Simulation summary

AlBP2 (space group P-4m2) by PET-OMAD-S (machine-learned potential) => shear modulus (Hill average) 60.67 GPa, Young's modulus (Hill average) 154.0 GPa, elastic constant C11 193.1 GPa, elastic constant C12 44.91 GPa, elastic constant C13 79.09 GPa, elastic constant C33 216.8 GPa
MgO (space group Fm-3m), +1.12% shear strain between [001] and [110] by HSE06@PBE => calculated smallest direct gap 6.425 eV; vs expt.: unstrained MgO (rock salt, Fm-3m): band gap 7.83 eV
AlIn₂As₃ (space group P3m1, no. 156) by DFT (r2SCAN) => volume 26.5 Å³ per atom
PbS (space group P6₃/mmc, no. 194) by DFT (LDA) => electron effective mass 0.22 electron masses; vs expt.: PbS (Fm-3m): electron mass 0.1 m_e
VHf₂CN₂ (space group P3m1, no. 156) by DFT (LDA) (remark: doubtful: it includes the strain energy of another functional's geometry) => formation energy -1.53 eV per atom
Na2HI (space group P4/mmm) by DFT-PBEsol => transverse speed of sound in a polycrystal 1.967 km/s, elastic Debye temperature 216.7 K
Zr₃HfC₄ (space group P4/mmm, no. 123) by DFT-PBEsol => density of states within about 0.2 eV of the Fermi level 0.145 states/eV per atom
LaRbO₂ (space group R3̄m, no. 166), 7.5 GPa by PET-OMAD-S (machine-learned potential) => volume 17.5 Å³ per atom; vs expt.: LaRbO2 (R-3m) at ambient pressure: volume 19.82 Å³/atom (diffraction)
Al₂GaSbP₂ (space group P3m1, no. 156) by WC => formation energy -0.32 eV per atom
LiI (space group Fm-3m) by DFT-PBEsol => shear modulus (Hill average) 15.01 GPa, Young's modulus (Hill average) 36.89 GPa, elastic constant C11 42.63 GPa, elastic constant C12 12.71 GPa, elastic constant C44 15.04 GPa, highest zone-centre vibration of the computed cell 171.8 cm⁻¹; vs expt.: shear modulus 10.89 GPa (rock salt, single crystal, 295 K, Hill average of single-crystal constants, ultrasonic pulse), Young's modulus 27.45 GPa (NaCl structure, polycrystal, 298 K, Voigt-Reuss-Hill average of single-crystal constants, from single-crystal elastic constants), C11 28.5 GPa (rock salt, single crystal), C12 14 GPa (rock salt, single crystal), C44 13.5 GPa (single crystal, 298 K)
SiGe (space group P6̄m2, no. 187) by WC => formation energy 0.03 eV per atom
MoSi2-type PdTi₂ (space group I4/mmm, no. 139), biaxially strained by -0.75% in the (001) plane by vdW-DF-cx => calculated band gap 0.00 eV
Nb₂CAs MAX phase by DFT (r2SCAN) => formation energy -0.79 eV per atom
AlCl₃ (space group R3̄c, no. 167) by PET-OMAD-S (machine-learned potential) => volume 20.0 Å³ per atom; vs expt.: AlCl3 (C2/m): volume 22.09 Å³/atom (diffraction)
AlPd (space group P2₁3, no. 198) by PET-OMAD-S (machine-learned potential) => shear modulus (Hill average) 66.32 GPa, Young's modulus (Hill average) 173.5 GPa, elastic constant C11 247.6 GPa, elastic constant C12 102.1 GPa, elastic constant C44 62.33 GPa, Poisson's ratio (Hill average) 0.308
ScIn₂N₃ (space group P3̄m1, no. 164) by DFT-PBE => lowest optical phonon at the zone centre (negative if imaginary) 102.0 cm⁻¹
AlCuTa₂ (space group P4/mmm, no. 123) by DFT (r2SCAN) (remark: doubtful) => Drude plasma energy (along c) 3.206 eV, resistivity times mean free path, ρλ (along c) 22.98 10⁻¹⁶ Ω m²
fcc Ca (space group Fm-3m), -4.5% biaxial strain in the (001) plane by PBE+D3(BJ) => density of states within about 0.2 eV of the Fermi level 1.231 states/eV per atom, mean Fermi velocity 3.331 10⁵ m/s, Drude plasma energy (mean over directions) 3.671 eV, Drude plasma energy (in the basal plane) 3.718 eV, Drude plasma energy (along c) 3.576 eV, resistivity times mean free path, ρλ (mean over directions) 13.57 10⁻¹⁶ Ω m²
CuRu₂Ti (space group P4/mmm, no. 123) by PET-OMat-S (machine-learned potential) => elastic constant C44 128.6 GPa, Poisson's ratio (Hill average) 0.320, longitudinal speed of sound in a polycrystal 5.766 km/s, transverse speed of sound in a polycrystal 2.964 km/s, elastic Debye temperature 413.2 K
C54 TiSi₂, uniaxially strained by -1.5% along [010] by DFT-PBEsol => electron-phonon coupling constant λ 0.263, electrons' mean free path at 300 K 12.87 nm
WHfSi (space group P3m1, no. 156) by DFT-PBEsol => density of states within about 0.2 eV of the Fermi level 0.479 states/eV per atom, mean Fermi velocity 3.544 10⁵ m/s, shear modulus (Hill average) 37.26 GPa, Young's modulus (Hill average) 104.0 GPa, elastic constant C11 213.4 GPa, elastic constant C12 117.5 GPa
zinc blende SnC by DFT-PBE => volume 16.5 Å³ per atom
NaNCO (space group R3m, no. 160), biaxially strained by +1.5% in the (0001) plane by DFT (r2SCAN) => hole mass (harmonic mean over directions) 2.396 m_e, energy relative to the unstrained cell 0.617 meV/atom, mean in-plane stress, positive in tension 0.653 GPa
Zr2Ni (space group I4/mcm), at 1.5 GPa by DFT-PBEsol => lattice constant a 6.402 Å, lattice constant c 5.120 Å, density 7.633 g/cm³, mean distance to the nearest neighbour 2.665 Å, shortest distance from Ni to its first shell of neighbours 2.560 Å, longest distance from Ni to its first shell of neighbours 2.717 Å; vs expt.: Zr2Ni (I4/mcm) at ambient pressure: density 7.234 g/cm³ (single crystal, 293 K); Zr2Ni (I4/mcm) at ambient pressure: a = 6.477, c = 5.241 Å
BaCO3 (space group R3m), +4.5% uniaxial strain along [0001], other dimensions held by DFT-PBE (remark: doubtful) => hole mass (harmonic mean over directions) 2.442 m_e
AlBNAs (space group R3m, no. 160), uniaxially strained by -2% along [0001] by hybrid DFT (HSE06) => calculated smallest direct gap 1.678 eV
w-AlN, 2 GPa by hybrid DFT (HSE06) => calculated band gap 5.65 eV; vs expt.: AlN (P63mc) at ambient pressure: band gap 6.02 eV
Al₂AsSb (space group P4̄m2, no. 115), +1.5% biaxial strain in (001), no Poisson relaxation by GW (G0W0@PBE) => calculated smallest direct gap 1.282 eV
Ru₄Nb₃TaSb₄ (space group P4̄3m, no. 215) by PET-OMAD-S (machine-learned potential) => bulk modulus 172 GPa
AlVN₂ (space group P4̄m2, no. 115) by MACE-MPA-0 (machine-learned potential) => volume 11.0 Å³ per atom
cubic InP (space group F4̄3m, no. 216), uniaxially strained by -2.25% along [001] by PET-OMat-S (machine-learned potential) => energy relative to the unstrained cell 2.043 meV/atom, uniaxial stress, positive in tension -1.107 GPa
Pt₂AgTi (space group P6̄m2, no. 187) by DFT (r2SCAN) => formation energy -0.45 eV per atom